Ba5Nb4O15 (space group P-3m1); DFT (r2SCAN); calculated minimum direct band gap: 3.21 eV [lab value: smallest direct gap = 3.9 eV (powder, diffuse reflectance)]